formula & space group & case & observed & functional & remark & result \\
\hline
orthorhombic AgInS2 & - & - & AgInS2 (chalcopyrite, I-42d): density = 5 g/cm³ (low-temperature form) & r²SCAN+rVV10 & - & calculated density 4.91 g cm⁻³; formation energy ΔE_cp relative to the most competing phases -9 meV per atom; E_coh 3.55 eV/atom \\
C11Cd8V16 & R-3m & - & - & GGA-PBEsol & - & atomic volume 12.0 Å³ per atom \\
Ca3MoO6 & R-3 & (01-12) slab & - & r²SCAN & - & E_surf 1.05 J m-2 \\
CuO12RbU2V2 & P2_1/c & - & - & r²SCAN & - & atomic volume 18.7 Å³ per atom \\
MoIn15Al16Sb32 & P-42m & - & - & r²SCAN & - & atomic volume 32.0 Å³ per atom \\
MnO4Ti2 & Pnnm & - & - & r²SCAN & - & formation energy per atom -2.83 eV/atom \\
TlTaO3 & Fd-3m & - & - & GGA-PBEsol & - & formation energy per atom -2.29 eV/atom \\
Sr4PdSe3 & R-3m & - & - & HSE06 & - & theoretical electronic band gap 1.18 eV \\
AsCa2LaMg2O12Si2 & I4_1/acd & - & - & r²SCAN & - & bulk elastic modulus 135 GPa \\
CsPtGa4Ge2 & P4/mmm & - & - & r²SCAN & - & net spin moment 0.00 μB/atom \\
O4RbRe & Pbcn & (001) slab & - & r²SCAN & - & E_surf 0.15 J m-2 \\
InLaO5Ti & Pnma & - & - & r²SCAN & - & net spin moment 0.00 μB/atom \\
Cs2NiTe3 & P2_1/m & - & - & r²SCAN+rVV10 & - & atomic volume 38.5 Å³ per atom \\
Be2O3Zn & Cmc2_1 & - & - & r²SCAN & - & atomic volume 8.2 Å³ per atom \\
Heusler MnNi2Sn & - & - & - & r²SCAN & - & theoretical electronic band gap 0.00 eV \\
GdO6ScTe & P321 & - & - & HSE06 & - & theoretical E_g (direct) 5.20 eV \\
Cd7HgTe8 & F-43m & (110) slab & - & HSE06, as a correction to r²SCAN+rVV10 & - & E_vac − E_VBM (HSE06) 5.65 eV; HSE06 electron affinity of the most stable surface 4.26 eV \\
InO2Rb & Pbca & - & - & HSE06 & - & theoretical energy gap including spin-orbit interaction 3.34 eV; formation energy ΔE_cp relative to the most competing phases 6 meV per atom \\
Bi2Mo3O12 & Pba2 & - & Bi2Mo3O12 (P21/c): volume = 13.99 Å³/atom (diffraction) & r²SCAN & - & atomic volume 17.6 Å³ per atom \\
As4BGa3 & I-42m & - & - & r²SCAN & - & bulk elastic modulus 85 GPa \\
CsLaMgTe3 & Cmcm & - & - & HSE06 & - & atomic volume 41.5 Å³ per atom \\
Zr7Se2S12 & P-3 & - & - & r²SCAN+rVV10 & - & formation energy per atom -1.73 eV/atom \\
Lu2S2Se & Pbcn & - & - & r²SCAN+rVV10 & - & net spin moment 0.00 μB/atom \\
Al2Mg14P60Si29Zn15 & I-4 & - & - & LAK & - & theoretical electronic band gap 1.98 eV \\
B37N35 & Cm & (100) surface & - & r²SCAN & may be polar & E_surf 3.82 J m-2 \\
Ca3Cd2FHO5 & R-3m & - & - & HSE06+D3 & - & net spin moment 0.00 μB/atom \\
NaS2Se2SnSr4 & P-42m & - & - & r²SCAN & - & calculated density 4.04 g cm⁻³; formation energy ΔE_cp relative to the most competing phases 53 meV per atom; E_coh 4.19 eV/atom; Fermi-level density of states 0.03 per eV per atom \\
AsBiO4 & C2/c & - & - & r²SCAN+rVV10 & - & modulus of rigidity 86 GPa; Young's modulus of elasticity 216 GPa \\
AuCoMn2 & P4/nmm & - & - & r²SCAN & - & net spin moment 0.00 μB/atom \\
GeO6Sn2 & Pbcn & - & - & r²SCAN & - & atomic volume 10.9 Å³ per atom \\
Cu6Fe2S8Sn & P-4m2 & - & - & r²SCAN & - & net spin moment 0.00 μB/atom \\
BeHfN2 & P3m1 & - & - & HSE06 & - & theoretical electronic band gap 3.10 eV \\